| crystal | symmetry | case | theory | remark | result | lab value |
|---|---|---|---|---|---|---|
| HfMoO5 | I4mm | at 5 GPa | PET-OMat-S (machine-learned potential) | - | volume per atom 18.6 Å3/atom | - |
| MgZn3S3Se | R3m | - | mBJ | - | effective mass of electrons 0.27 m0 | - |
| hafnium palladium cobalt silicide (HfPdCo2Si4) | #6 | pressure: 8 GPa | DFT (PBEsol) | - | density of states within about 0.2 eV of the Fermi energy 0.386 states/eV per atom | - |
| nickel copper selenide (Ni5CuSe6) | #148 | - | rSCAN | - | calculated band gap Eg 0.00 eV | - |
| WTiCN | #164 | +1.5% biaxial strain in (0001), no Poisson relaxation | DFT (PBE) | doubtful: it includes the strain energy of another functional's geometry | E_strain -6.047 meV atom⁻¹ | - |
| Ta4GeC3 | P-43m | - | r2SCAN meta-GGA | - | enthalpy of formation 0.01 eV per atom | - |
| indium iron oxide (InFeO3) | #221 | at the lattice parameters of LaFeO3 | r2SCAN meta-GGA | - | density of states within about 0.2 eV of the Fermi energy 0.359 states/eV per atom; electron spin polarization in an energy window around EF -30.18 %; largest local magnetic moment (spin contribution) 3.623 μB | - |
| HfGeO4 | I-4m2 | - | MACE-MPA-0 (machine-learned potential) | - | bulk elastic modulus 168 GPa | HfGeO4 (I41/a): bulk modulus = 242 GPa |
| beta-cobalt metal | - | - | DFT (PBE) | - | volume per atom 10.9 Å3/atom | volume = 11.17 Å³/atom (diffraction) |
| intermetallic LuTbFe4 | #216 | - | SevenNet-0 (machine-learned potential) | - | volume per atom 15.7 Å3/atom | - |
| Ga4AsP3 | #215 | - | HSE06@PBE | - | calculated smallest direct gap 1.919 eV | - |
| cadmium zinc sulfide (CdZnS2) | #8 | - | DFT (PBEsol) | - | reciprocal of the direction-averaged inverse hole effective mass 0.320 m0 | - |
| intermetallic MoAg | #65 | uniaxial strain ∥ [100]: -1.2% | DFT (PBEsol) | - | unit cell dimension a 3.369 Å; lattice parameter b 4.040 Å; c-axis lattice parameter 4.629 Å; mass density 10.74 g/cm^3; nearest-neighbor distance averaged over all atoms 2.630 Å; shortest center-to-vertex distance in the Ag coordination polyhedron 2.630 Å | - |
| InTiCN | R3m | - | PET-MAD-S 1.6 (machine-learned potential) | - | enthalpy of formation -0.29 eV per atom | - |
| h-BN | P63/mmc | -0.8% uniaxial strain along [11-20] | GFN1-xTB (tight binding) | - | E_strain 1.433 meV atom⁻¹; longitudinal stress in uniaxial tension (+) or compression (−) -6.312 GPa | - |
| lead zinc oxide (PbZnO2) | #51 | - | rev-vdW-DF2 | - | volume per atom 18.2 Å3/atom | - |